Computed values

Q: What does PBEsol give for CuPt-ordered In0.5Ga0.5As (+2.4% biaxial strain in the (0001) plane)?
A: The relative change in the (0001) interplanar spacing is -1.291 %.

Task: estimate the PET-OMat-S (machine-learned potential) result for a two-dimensional structure of SnTe (+1.5% uniaxial strain in its plane, at right angles to a shortest lattice vector, other dimensions held).
Answer: elastic strain energy 1.424 meV per atom and uniaxial stress as force per unit width (positive for tension) 0.573 N/m

Q: What does PET-OMat-S (machine-learned potential) give for Co3Au [Pm-3m, cubic]?
A: The B_0 is 181 GPa.

Q: What does r2SCAN give for Sc3HfCu8 [R3m, rhombohedral]?
A: The ρ is 7.725 g cm⁻³, the mean NN distance is 2.596 angstrom, the lattice parameter a is 4.989 angstrom, the lattice parameter c is 24.59 angstrom and the mean Cu-site bond distance (CN = 6) is 2.499 angstrom.

Q: What does LDA give for SrNi2BiP [I4mm, tetragonal]?
A: The average DOS within approximately ±0.2 eV of the Fermi level is 0.806 states/eV per atom.

Task: estimate the PBE+D3(BJ) result for bayerite H3AlO3 [P21/c] (-3% biaxial strain in the (100) plane, other dimensions held).
Answer: mean NN distance 1.110 angstrom, smallest first-neighbour distance of oxygen 0.982 angstrom and distance from O to its farthest first-shell neighbor 0.993 angstrom

Task: estimate the MACE-MPA-0 (machine-learned potential) result for Ba3ZrTi2O9 [P-3m1].
Answer: single-crystal elastic constant C44 90.22 GPa

Q: What does PBE0@PBE give for HfSi3O8 [Immm] (on the lattice of GeSi3O8)?
A: The calculated direct gap E_g,dir is 6.629 eV.

Q: What does AM05 give for Li2RhInO4 [P-3m1, trigonal]?
A: The calculated direct gap E_g,dir is 0.338 eV.

Q: What does LDA give for LaVO3 [Pm-3m] (remark: not the ground state; doubtful)?
A: The magnetic moment is 0.0 μB/atom.

Task: estimate the PBE+D3(BJ) result for rocksalt AgCl (-3% biaxial strain in the (111) plane, other dimensions held).
Answer: elastic strain energy 12.52 meV per atom and direction-averaged in-plane stress σ_ip (positive for tension) -3.438 GPa

Q: What does PBE give for CrMoN2 [P-3m1, trigonal] (at 2 GPa) (remark: doubtful)?
A: The calculated band-gap energy is 0.0 eV.

Q: What does r2SCAN give for ordered GeS0.5Se0.5 [R-3m, rhombohedral]?
A: The enthalpy of formation is -0.1 eV/atom.

Task: estimate the PBEsol result for ZrVN2 [P-3m1, trigonal].
Answer: ρ 6.869 g cm⁻³, mean NN distance 2.136 angstrom, lattice parameter a 2.937 angstrom, lattice parameter c 5.508 angstrom and mean V-site bond distance (CN = 6) 2.084 angstrom

Task: estimate the optB88-vdW result for TlGaSeTe [R3m] (+2.4% shear strain between [1-100] and [0001]) (remark: doubtful: the gap is so narrow that the bands may be crossed or inverted).
Answer: calculated direct gap E_g,dir 0.038 eV

Task: estimate the PBEsol result for ordered Hf0.5Zr0.25Ti0.25O2 [I-4, tetragonal].
Answer: enthalpy of formation -3.4 eV/atom

Q: What does PBE give for ordered Cs0.5Rb0.5ScSe2 [C2/m, monoclinic]?
A: The lattice parameter a is 16.39 angstrom, the b is 4.064 angstrom, the lattice parameter c is 7.034 angstrom, the ρ is 4.468 g cm⁻³, the mean NN distance is 2.938 angstrom and the conventional-cell β is 98.11 °.

Q: What does PBE give for TlFeO3 [R-3c, rhombohedral] (-3% biaxial strain in the (10-10) plane)?
A: The lattice parameter c is 12.87 angstrom, the ρ is 9.341 g cm⁻³, the mean NN distance is 1.995 angstrom, the smallest first-neighbour distance of oxygen is 1.919 angstrom, the distance from O to its farthest first-shell neighbor is 2.002 angstrom and the relative change in the (10-10) interplanar spacing is 2.615 %.

Q: What does PBE give for cubic SrTiO3?
A: The calculated band-gap energy is 1.9 eV.
Experiment gives SrTiO3 (Pm-3m) a band gap of 3.2 eV (bulk).

Task: estimate the PBEsol result for SrH2 [Fm-3m].
Answer: cell volume per atom 16 Å^3/atom
Experiment gives SrH2 (Pnma) a volume of 14.93 Å³/atom (293 K, diffraction).

Q: What does LDA give for Ge2NI [Pmn2_1, orthorhombic] (remark: without LO-TO splitting)?
A: The highest-frequency Γ mode without LO–TO splitting is 602 cm⁻¹.

Task: estimate the WC result for ZrN [P6_3/mmc, hexagonal] (-0.8% biaxial strain in the (0001) plane) (remark: doubtful).
Answer: mean Fermi velocity ⟨v_F⟩ 4.807 10⁵ m/s

Task: estimate the PBE result for Heusler FeCo2In [Fm-3m, cubic] (-1% uniaxial strain along [111]).
Answer: magnetic moment 1.3 μB/atom

Task: estimate the MACE-MPA-0 (machine-learned potential) result for fluorite-type CoSi2 [Fm-3m, cubic] (-0.8% biaxial strain in the (001) plane) (remark: without LO-TO splitting).
Answer: highest-frequency Γ mode without LO–TO splitting 323 cm⁻¹

Q: What does PBEsol give for ZrRu2Nb2N5 [Imm2, orthorhombic]?
A: The average DOS within approximately ±0.2 eV of the Fermi level is 0.499 states/eV per atom.

Q: What does PBEsol give for ordered Cd0.25Zn0.75S0.25Se0.75 [R3m, rhombohedral]?
A: The hole effective mass m_h* harmonically averaged over directions is 0.238 m₀.

Q: What does PBEsol give for Pt7Rh3 [P3m1, trigonal] (remark: doubtful)?
A: The highest spin moment of any atom is 0.231 μ_B.

Task: estimate the r2SCAN result for TiCu [C2/m, monoclinic].
Answer: calculated band-gap energy 0.0 eV

Task: estimate the LDA result for Sc2InAlO6 [R3] (on the lattice of Sc2GaAlO6).
Answer: calculated direct gap E_g,dir 4.407 eV

Q: What does PBEsol give for TmP [Fm-3m, cubic]?
A: The cell volume per atom is 21 Å^3/atom.

Task: estimate the SevenNet-0 (machine-learned potential) result for Zr10Al3P3 [P-62m, hexagonal].
Answer: lowest optical phonon frequency at Γ (imaginary shown as negative) 60.47 cm⁻¹

Q: What does PET-OMat-S (machine-learned potential) give for CrFePtNi [P4mm, tetragonal]?
A: The enthalpy of formation is -0.1 eV/atom.